Calculated properties

- Ir7Ga in Fm-3m: DFT-PBEsol (remark: without LO-TO splitting) highest Γ-point phonon frequency 219 cm^-1
- Ti-W-Ni compound Ti2WNi in P4/mmm, no. 123: HSEsol (remark: without LO-TO splitting) highest Γ-point phonon frequency 330 cm^-1
- GaAlP2 in P3m1: DFT-r2SCAN (remark: without LO-TO splitting) highest Γ-point phonon frequency 442 cm^-1
- magnesium rhodium nickel carbide MgRh2NiC in P4/mmm, no. 123, -2.4% biaxial strain in the (110) plane: DFT-PBEsol (remark: without LO-TO splitting) highest Γ-point phonon frequency 668 cm^-1
- RhZr in Pm-3m: DFT-HSE06 (remark: without LO-TO splitting) highest Γ-point phonon frequency 151 cm^-1
- rubidium potassium rhenium oxide RbK2ReO4 in I-4, no. 82, +0.8% biaxial strain in the (001) plane: LC-ωPBE (remark: without LO-TO splitting) highest Γ-point phonon frequency 907 cm^-1
- CaYAsS in R3m, no. 160: DFT-r2SCAN (remark: without LO-TO splitting) highest Γ-point phonon frequency 242 cm^-1
- Ag3SO4F in P-43m, no. 215, at 16 GPa: DFT-PBEsol (remark: without LO-TO splitting) highest Γ-point phonon frequency 1098 cm^-1
- K2CdSiSe4 in I-42m, no. 121, on the lattice of Ag2CdSiSe4: DFT-PBEsol (remark: without LO-TO splitting) highest Γ-point phonon frequency 477 cm^-1
- sodium yttrium ruthenium hydride NaYRuH6 in F-43m, no. 216, -2.4% biaxial strain in the (111) plane, other dimensions held: DFT-PBEsol (remark: without LO-TO splitting) highest Γ-point phonon frequency 1864 cm^-1
- In5N4Sb in I-4, no. 82: PET-OMat-S (machine-learned potential) (remark: without LO-TO splitting) highest Γ-point phonon frequency 490 cm^-1
- TlCdFBr2 in P21/m, no. 11, +1% biaxial strain in the (001) plane: rVV10 (remark: without LO-TO splitting) highest Γ-point phonon frequency 317 cm^-1
- rubidium cadmium indium bromide RbCdInBr6 in P312, no. 149: DFT-r2SCAN (remark: without LO-TO splitting) highest Γ-point phonon frequency 185 cm^-1
- SnWS3Se in P3m1, no. 156: r2SCAN+rVV10 (remark: without LO-TO splitting) highest Γ-point phonon frequency 367 cm^-1
- SnCd4Se2Te3 in Cm, on the lattice of SnGe4Se2Te3: DFT-PBEsol (remark: without LO-TO splitting) highest Γ-point phonon frequency 158 cm^-1
- indium gallium sulfide InGaS3 in Cmc21, no. 36, -1.5% biaxial strain in the (010) plane: r2SCAN+D3(BJ) (remark: without LO-TO splitting) highest Γ-point phonon frequency 406 cm^-1
- silver titanium fluoride Ag3TiF7 in R3m, no. 160, +2% uniaxial strain along [11-20], other dimensions held: DFT-r2SCAN (remark: without LO-TO splitting) highest Γ-point phonon frequency 543 cm^-1
- SnGe4 in R3m: DFT-r2SCAN (remark: without LO-TO splitting) highest Γ-point phonon frequency 282 cm^-1
- L12-ordered Au3Cu, +2.4% shear strain between [110] and [001]: DFT-HSE06 (remark: without LO-TO splitting) highest Γ-point phonon frequency 158 cm^-1
- CdI2-type SiS2: PET-OMat-S+D3(BJ) (machine-learned potential) (remark: without LO-TO splitting) highest Γ-point phonon frequency 574 cm^-1; vs observed: SiS2 (bulk chain structure of edge-sharing tetrahedra, Ibam): highest zone-centre phonon = 630 cm⁻¹ (Raman)
- HfZrRu2Sn2 in P-4m2: DFT-PBEsol (remark: without LO-TO splitting) highest Γ-point phonon frequency 183 cm^-1
- GeBiTe2Se in C2, no. 5, +0.5% biaxial strain in the (001) plane: HSE06+D3(BJ) (remark: without LO-TO splitting) highest Γ-point phonon frequency 312 cm^-1
- ordered Cd0.8Hg0.2S0.6Se0.4 in Imm2, no. 44: DFT-PBEsol (remark: without LO-TO splitting) highest Γ-point phonon frequency 283 cm^-1
- CdHg5S2Se4 in P1, no. 1, +1% biaxial strain in the (001) plane: Stillinger-Weber (force field) (remark: without LO-TO splitting) highest Γ-point phonon frequency 340 cm^-1
- niobium carbide Nb2C in P-3m1, no. 164, +2.4% biaxial strain in the (10-10) plane, other dimensions held: SevenNet-0 (machine-learned potential) (remark: without LO-TO splitting) highest Γ-point phonon frequency 510 cm^-1
- La4N2S3 in C2/c, no. 15, +1.5% uniaxial strain along [010]: DFT-PBEsol (remark: without LO-TO splitting) highest Γ-point phonon frequency 534 cm^-1
- Zr-Pt-Ag compound Zr4PtAg in P4/mmm, no. 123: DFT-PBEsol (remark: without LO-TO splitting) highest Γ-point phonon frequency 228 cm^-1
- Ge5Si2C in P3m1, no. 156, +1.5% uniaxial strain along [11-20], other dimensions held: SevenNet-0 (machine-learned potential) (remark: without LO-TO splitting) highest Γ-point phonon frequency 669 cm^-1
- cinnabar HgTe, +2% biaxial strain in the (11-20) plane, other dimensions held: DFT-r2SCAN (remark: without LO-TO splitting) highest Γ-point phonon frequency 179 cm^-1; vs observed: HgTe (zinc blende, F-43m): highest zone-centre phonon = 116 cm⁻¹ (film, 1.5 K, resonant Raman scattering)
- ordered In0.25Ga0.5Al0.25Sb0.5As0.5 in Cm, no. 8: DFT-PBEsol (remark: without LO-TO splitting) highest Γ-point phonon frequency 333 cm^-1
- tantalum zirconium vanadium nitride TaZrVN3 in P-6, no. 174: DFT-PBEsol (remark: without LO-TO splitting) highest Γ-point phonon frequency 723 cm^-1
- copper tin chloride Cu2SnCl6 in R-3, no. 148: r2SCAN+D3(BJ) (remark: without LO-TO splitting) highest Γ-point phonon frequency 294 cm^-1